[GW (G0W0@r2SCAN)] NaRhO2 [Fd-3m], start: r²SCAN: calculated energy gap = 3.03 eV [observed: NaRhO2 (R-3m): band gap = 1.8 eV (298 K, UV-vis diffuse reflectance)]
[r2SCAN+U] Ni(ClO2)2Cl2 [C2/m]: cell volume per atom = 19.2 Å³ per atom